- lead nickel platinum oxide (PbNiPt2O6) in Cmmm, #65: MACE-MPA-0 (machine-learned potential) shear modulus (VRH average) 53.96 GPa, polycrystalline Young's modulus (Hill) 145.0 GPa, Poisson's ratio ν_H in the Hill approximation 0.343, isotropic aggregate V_P 4.763 km/s, transverse wave speed c_T in a polycrystalline solid 2.327 km/s, Debye temperature from elastic wave velocities 335.0 K
- Hf4AuCuC2 in P-6m2: MACE-MPA-0 (machine-learned potential) shear modulus (VRH average) 44.74 GPa, polycrystalline Young's modulus (Hill) 119.9 GPa, elastic tensor component C11 222.8 GPa, elastic tensor component C12 82.89 GPa, elastic tensor component C13 80.39 GPa, elastic tensor component C33 192.0 GPa
- cesium lanthanum cadmium selenide (CsLaCdSe3) in Cmcm, #63: PET-OMat-S (machine-learned potential) shear modulus (VRH average) 9.27 GPa, polycrystalline Young's modulus (Hill) 23.93 GPa, Poisson's ratio ν_H in the Hill approximation 0.291, isotropic aggregate V_P 2.548 km/s, transverse wave speed c_T in a polycrystalline solid 1.384 km/s, Debye temperature from elastic wave velocities 139.8 K
- Ru3PtNi2 intermetallic in Cmmm, #65: SevenNet-0 (machine-learned potential) shear modulus (VRH average) 42.47 GPa, polycrystalline Young's modulus (Hill) 120.1 GPa, Poisson's ratio ν_H in the Hill approximation 0.414, isotropic aggregate V_P 4.736 km/s, transverse wave speed c_T in a polycrystalline solid 1.818 km/s, Debye temperature from elastic wave velocities 259.3 K
- Pd2CuSn4 intermetallic in R-3m, #166: PET-MAD-S 1.6 (machine-learned potential) shear modulus (VRH average) 23.90 GPa, polycrystalline Young's modulus (Hill) 65.53 GPa, elastic tensor component C11 106.0 GPa, elastic tensor component C12 69.49 GPa, elastic tensor component C13 70.70 GPa, elastic tensor component C33 131.5 GPa
- scandium cobalt gallium germanide (Sc3CoGa3Ge2) in P-62m, #189: PET-OMat-S (machine-learned potential) shear modulus (VRH average) 59.24 GPa, polycrystalline Young's modulus (Hill) 146.9 GPa, elastic tensor component C11 156.9 GPa, elastic tensor component C12 56.07 GPa, elastic tensor component C13 62.95 GPa, elastic tensor component C33 169.1 GPa
- LiH in Fm-3m: WC shear modulus (VRH average) 46.30 GPa, polycrystalline Young's modulus (Hill) 98.88 GPa, elastic tensor component C11 91.69 GPa, elastic tensor component C12 11.36 GPa, elastic tensor component C44 50.91 GPa [experiment: shear modulus 35 GPa (polycrystal, 298 K, 7Li isotope, ultrasound), Young's modulus 78.1 GPa (polycrystal, 298 K, 6Li isotope, ultrasound), C11 67.5 GPa (NaCl type, single crystal, 298 K, 7Li isotope, ultrasonic), C12 14.76 GPa (single crystal, 298 K, natural Li isotopes, adiabatic), C44 42.4 GPa (single crystal, ultrasonic sound velocity)]
- BaLaNS in Pca2_1, #29: MACE-MPA-0 (machine-learned potential) shear modulus (VRH average) 23.79 GPa, polycrystalline Young's modulus (Hill) 60.43 GPa, Poisson's ratio ν_H in the Hill approximation 0.270, isotropic aggregate V_P 4.015 km/s, transverse wave speed c_T in a polycrystalline solid 2.253 km/s, Debye temperature from elastic wave velocities 244.2 K